DFT results

pyrite-type manganese diselenide was studied in HSE06 hybrid DFT, where its formation energy equals -0.71 eV/atom. In experiments on it, the formation enthalpy is -180.5 kJ/mol (298 K). GdY2As2 (No. 71) was studied in r2SCAN meta-GGA, where its volume equals 28.2 Å³/atom. RuP2O7 (No. 4) was studied in r2SCAN meta-GGA, where its net magnetic moment equals 0.00 μB/atom. Within HSE06 hybrid DFT, CdIBr (No. 156) is found to have a calculated band gap of 3.18 eV. Rb17Gd5O16 (No. 2) was studied in r2SCAN meta-GGA (remark: the magnetic order is undecided), where its net magnetic moment equals 0.00 μB/atom. Within PBE0, RbSiF5 (No. 7) is found to have a formation energy of -3.29 eV/atom. ScAsO3 (No. 160) was studied in r2SCAN+D4, where its volume equals 14.4 Å³/atom. copper magnesium tin sulfide (Cu2MgSnS4) (No. 82) was studied in HSE06 hybrid DFT, where its calculated least direct gap equals 1.51 eV. In the lab, Cu2MgSnS4 (I-4) shows a band gap of 1.55 eV (film, optical absorption). Within GGA-PBE, TbGaF6 (No. 74) (remark: 4f levels left out) is found to have a calculated band gap of 6.15 eV. Within r2SCAN meta-GGA, KInS2 (No. 92) is found to have a net magnetic moment of 0.00 μB/atom. Tl2CO3·H2O (C2) was studied in r2SCAN meta-GGA, where its volume equals 14.3 Å³/atom. K2PdBr5 (No. 123) was studied in HSE06 hybrid DFT, where its calculated least direct gap equals 0.89 eV. BiTeCl (P4/nmm) was studied in HSE06 hybrid DFT, where its calculated band gap equals 1.00 eV. In the lab, BiTeCl (P63mc) shows a band gap of 0.77 eV (an absorption edge that doping may raise slightly, at 5 K, by infrared transmission, on thin flakes). BeScAlS4 (No. 62) was studied in r2SCANh, where its calculated band gap equals 2.56 eV. Ca3Ta2Mo2O12 (No. 6) was studied in r2SCAN+U, where its net magnetic moment equals 0.00 μB/atom. Within r2SCAN+U, Sr5Fe2MoO12 (No. 146) (remark: the magnetic order is undecided) is found to have a net magnetic moment of 0.40 μB/atom.